Computed values

1. S₈Sn₃Ti (space group R3̄m), V_S× (next to 2 Sn and 1 Ti), 24-atom cell: DFT (r2SCAN) mean outward NN displacement Δr around the defect 0.158 angstrom, greatest distance moved by any host atom 0.500 angstrom
2. Cd₂La₆Ru₆Zn (space group Immm): BEEF-vdW (remark: doubtful: it includes the strain energy of another functional's geometry) ΔH_f -0.2 eV/atom
3. BaIrO₆Sb (space group P312), (112̄0) surface plane, 5.3 Å film: GAM (remark: doubtful: it includes the strain energy of another functional's geometry) surface energy per unit area 0.7 J/m2
4. Fe₂LiN₃Sr₂ (space group C2/c), In_Fe, 1 in 8: DFT (r2SCAN) substitutional energy 2.4 eV
5. SrCu2SiS4 (space group I-42m), (100) surface, 6.1 Å film: DFT-LDA computed energy gap 1.6 eV; vs observed: bulk SrCu2SiS4 (P3121): band gap = 3.04 eV (powder, 295 K, diffuse reflectance)
6. ordered Mg₀.₁₂₅Zn₀.₈₇₅O (space group R3m), Ni_Zn (site 4 of 7), 1 in 21: hybrid DFT (HSE06) computed widest gap in the density of states around E_F 1.971 eV, computed gap between the highest occupied and lowest unoccupied levels 1.971 eV, cell spin magnetic moment 2 μ_B, highest spin moment of any atom 1.736 μ_B
7. Ba₂Ga₄PSe₇ (space group P2), far pair: HISS (remark: doubtful) computed widest gap in the density of states around E_F 1.212 eV
8. BPt₂Rh₄Sc₂ (space group I4/mmm): HISS electronic density of states near the Fermi level (within about 0.2 eV) 0.534 states/eV per atom
9. AlBa₂Pd₆Sb (space group R3̄m): DFT (PBEsol) atomic volume 23 Å^3/atom
10. Nb₂PdSe₆ (space group C2/m), V_Se× (site 3 of 3), 27-atom cell, from the pure elements: r2SCAN+rVV10 E_f 1.8 eV
11. AlNi₄Si₃Y₂ (space group C222), Bi_Si (4-fold site), 1 in 9: PET-MAD-S 1.6 (machine-learned potential) substitutional energy 1.9 eV
12. Al₂Ru₃Ta (space group P4/mmm), Hf_Ta, 1 in 4: DFT (PBEsol) substitutional energy -0.2 eV
13. Ca₃GaIn₂Mg₃, (101̄0) slab, about 14 Å thick (on the ordered crystal's own axes): DFT (PBEsol) WF 3.2 eV
14. L21 AlCo₂Ti, Hg_Al, 1 in 8: DFT (PBEsol) electronic density of states near the Fermi level (within about 0.4 eV) 0.593 states/eV per atom, spin polarisation in the vicinity of the Fermi level 35.48 %, cell spin magnetic moment 6.725 μ_B, highest spin moment of any atom 0.533 μ_B
15. Mo₃Ta₂ (space group P4/mmm), (110) surface plane, 9.0 Å film: r2SCAN+SOC (remark: doubtful: it includes the strain energy of another functional's geometry) surface energy per unit area 2.9 J/m2
16. Al₄Au₄Ba₃ (space group I4̄2m): DFT (r2SCAN) electronic density of states near the Fermi level (within about 0.4 eV) 0.629 states/eV per atom
17. MoSe₈TiW₂ (space group Cm): vdW-DF-C09 electronic density of states near the Fermi level (within about 0.4 eV) 0.331 states/eV per atom
18. Ag₃Al (space group C2/c), (001) surface plane, 7.0 Å film: hybrid DFT (HSE06) (remark: doubtful) WF 4.6 eV
19. HgIn₄P₄S (space group R3m), (112̄0) surface plane, 4.2 Å film: DFT (r2SCAN) IP 5.7 eV
20. CoMoTa₂ (space group P4/mmm), (110) surface plane, 6.7 Å film: DFT (r2SCAN) surface energy per unit area 2.6 J/m2
21. Ca₃Si₄Zn₂ (space group C2/m), (110) surface plane, 7.7 Å film: HISS WF 3.6 eV
22. Cu₁₀MoV (space group C2/m): DFT (r2SCAN) (remark: doubtful) crystallographic density D_x 8.778 g/cm^3, mean distance to the closest neighbouring atom 2.524 angstrom, lattice parameter along the a axis 7.577 angstrom, lattice parameter b 7.291 angstrom, c lattice constant 5.684 angstrom, lattice parameter β (conventional cell) 109.5 deg
23. calcium hexafluoroplatinate (space group R3̄), Sb_Pt, 1 in 4: DFT-LDA cell spin magnetic moment 0.975 μ_B, highest spin moment of any atom 0.273 μ_B
24. FeTa₃W₂ (space group P4/mmm): PBEsol+DMFT largest paramagnetic-state d-shell local moment at long times 0.517 μ_B, largest instantaneous d-electron local moment 1.828 μ_B
25. CdHf₅Si₄ (space group P4/m), middle pair: DFT-LDA electronic density of states near the Fermi level (within about 0.4 eV) 0.430 states/eV per atom
26. ZrNi5Al4 (space group P4/mmm), (110) surface, 6.1 Å film: N12 electronic density of states near the Fermi level (within about 0.2 eV) 0.661 states/eV per atom
27. ordered LaAl₀.₇₅In₀.₂₅O (space group I4mm): MACE-MPA-0 (machine-learned potential) ΔH_f -2.0 eV/atom
28. BaInPtZn (space group R3m): vdW-DF3-opt2 (remark: doubtful: it includes the strain energy of another functional's geometry) ΔH_f -0.5 eV/atom
29. Sc3AsTe (space group P21/m), In substituting for Sc (12-fold site), 1 in 18: r2SCAN+SOC (remark: doubtful: it includes the strain energy of another functional's geometry) substitutional energy 0.7 eV
30. Sr2MgSb2 (space group Cmc21), (110) surface, 9.2 Å film: TASK computed E_g (direct) 1.949 eV
31. AlAu (space group I4/mcm), (110) surface plane, 12.3 Å film: PBEsol+D3(BJ) WF 4.2 eV
32. orthorhombic BaCu₂Se₂, (010) surface plane, 8.3 Å film: HISS computed energy gap 2.2 eV; vs observed: bulk BaCu2Se2 (Pnma): band gap = 1.63 eV (diffuse reflectance)